| Formula | Space group | Case | experimental value | Theory | Remark | Result |
|---|---|---|---|---|---|---|
| monoclinic WNbTa2S8 | P2/m | - | - | DFT (PBEsol) | - | calculated band gap 0.00 eV |
| tetragonal ScAlO3 (scandium aluminate) | I4/mcm | - | - | DFT (PBEsol) | - | enthalpy of formation -3.19 eV per atom |
| cubic ordered Ba0.5Ca0.5Hf0.5Zr0.5O3 | F-43m | - | - | DFT (r2SCAN) | - | mean atomic volume 14.2 A^3/atom |
| tetragonal Hf2ZrBa3O9 | P4/mmm | - | - | DFT (r2SCAN) | - | electron effective mass 0.54 m₀ |
| Ag2InAlSe4 | Ama2 | - | - | DFT (PBEsol) | - | total-energy difference E − E(ordered I-4) 41.76 meV atom⁻¹ |
| rhombohedral NaTaO3 (sodium tantalate) | R3c | - | - | DFT (PBE) | - | highest zone-center phonon frequency of the computed cell 915.7 cm⁻¹ |
| rhombohedral AlScLa2O6 | R-3 | - | - | DFT (PBEsol) | - | D_calc 6.218 g/cm^3; average nearest-neighbour interatomic distance 2.024 Å; a-axis length 5.556 Å; cell length c 13.36 Å; mean distance between the lanthanum site and the 6 closest atoms 2.562 Å |
| rhombohedral ordered AlP0.25As0.75 | R3m | (0001) biaxial strain, ε∥ = +3%, ε⊥ = 0 | - | DFT (PBEsol) | - | average nearest-neighbour interatomic distance 2.460 Å; shortest Al–neighbor distance in the first coordination shell 2.394 Å; largest Al–ligand distance in the first coordination shell 2.501 Å |
| trigonal Sn2VTaS6TeSe | P3m1 | - | - | DFT (LDA) | - | density of states within about 0.4 eV of the Fermi energy 0.415 states/eV per atom; spin polarization near the Fermi level 33.88 %; maximum site-projected spin moment 1.126 μB |
| trigonal Tl3As5O9 | P31m | - | - | BLYP | doubtful | harmonic mean of the directional hole effective masses 2.224 m₀ |
| cubic Cs2TiCl6 (cesium hexachlorotitanate) | Fm-3m | - | density = 3.28 g/cm³ (298 K), a = 10.24 Å | DFT (PBE) | - | D_calc 2.937 g/cm^3; average nearest-neighbour interatomic distance 2.675 Å; a-axis length 10.60 Å; mean distance between the titanium site and the 6 closest atoms 2.366 Å |
| RuSe2 | P-3m1 | - | RuSe2 (Pa-3): volume = 17.41 Å³/atom (diffraction) | DFT (LDA) | - | mean atomic volume 18.7 A^3/atom |
| Al2TaNbO8 | Cm | -3% biaxial strain in the (001) plane, other dimensions held | - | HSE06@PBE | - | calculated band gap 5.24 eV |
| Co2Rh | I4/mcm | - | - | DFT (PBE) | doubtful: it includes the strain energy of another functional's geometry | enthalpy of formation 0.42 eV per atom |
| orthorhombic SnNiMn5Ge | Amm2 | -1.5% uniaxial deformation along [001], cell otherwise fixed | - | DFT (r2SCAN) | - | net magnetization 1.88 Bohr magnetons per atom |
| hexagonal ordered Mo0.5W0.5SSe | P-6m2 | - | - | LAK | doubtful | electron effective mass 0.51 m₀ |